Compound	Symmetry	Case	Functional	Remark	Result	lab value
TeAsCl	P6_3mc, No. 186	+2.4% strain applied along the [1-100] axis	HSE06+D3	-	computed E_g 1.68 eV	-
MgYZn2Hg	I-4m2	-	WC	-	D(E) averaged from about 0.2 eV below to about 0.2 eV above E_F 0.582 states/eV per atom	-
Ca2TiSnO6	Fm-3m, No. 225	-	HSE06+BSE	-	lowest direct exciton binding energy 0.800 eV; n at 589 nm including e–h interaction 2.195	-
Cd2SnPbAs4	I-42m, No. 121	-	PET-MAD-S 1.6 (machine-learned potential)	metallic, and in good metals electrons carry most of the heat; the lattice part leaves out scattering by electrons, so may be too high	lowest zone-center optical phonon frequency (negative if imaginary) 42.72 cm⁻¹; Tr(κ_L)/3 at 300 K 9.635 W/mK; phonon thermal conductivity κ_ph in the plane normal to c at 300 K 10.01 W/mK; lattice contribution to the c-axis thermal conductivity at 300 K 8.890 W/mK; direction-averaged lattice contribution to the thermal conductivity at 300 K with every element isotopically pure 9.781 W/mK	-
In2GaBSb2As2	Pmm2, No. 25	-	PET-OMAD-S (machine-learned potential)	-	cell volume per atom 25.3 Å3/atom	-
LiAlTe2O8	C2/m, No. 12	-	r²SCAN+D3(BJ)	-	lowest zone-center optical phonon frequency (negative if imaginary) 103.4 cm⁻¹; mean electronic dielectric constant ε_∞ 3.453; polarization-averaged long-wavelength refractive index 1.858	-
NbW2TiC4	Cmm2, No. 35	-	DFT-PBEsol	without LO-TO splitting	highest-frequency Γ mode without LO–TO splitting 641 cm⁻¹	-
LiScAuTl	F-43m, No. 216	-	DFT (r2SCAN)	doubtful: the gap is so narrow that the bands may be inverted	conduction-band effective mass 0.71 m_e	-
Y3Sc3CuSi2	P-62m, No. 189	-	PET-MAD-S 1.6 (machine-learned potential)	without LO-TO splitting	highest-frequency Γ mode without LO–TO splitting 272 cm⁻¹	-
In4AlNSb4	R3m, No. 160	-	PET-OMat-S (machine-learned potential)	-	ΔE_f 0.11 eV/atom	-
yavapaiite-type SrGeP2O8	C2/m, No. 12	+1% strain applied along the [010] axis	RS-DDH	-	computed E_g 8.14 eV	-
chalcopyrite CdGeAs2	I-42d	+1.5% uniaxial strain along [110]	hybrid DFT (HSE06)	-	computed E_g 0.39 eV	unstrained CdGeAs2 (I-42d): band gap = 0.53 eV
Ag2ZnIn	R3m, No. 160	-	DFT (r2SCAN)	-	ab-plane ρ × λ 9.956 10⁻¹⁶ Ω m²; ρλ along the c-axis 11.77 10⁻¹⁶ Ω m²	-
HgGa4Sb4Te	R3m, No. 160	[11-20] axis strained by +2%, remaining dimensions unchanged	B3PW91	-	computed smallest direct gap 0.500 eV	-
W3TiCN3	P4mm	-	PET-OMAD-S (machine-learned potential)	-	ΔE_f -0.50 eV/atom	-
ordered Mg0.4Cd0.6Se0.2Te0.8	R3m, No. 160	-	hybrid DFT (HSE06)	-	computed E_g 1.49 eV	-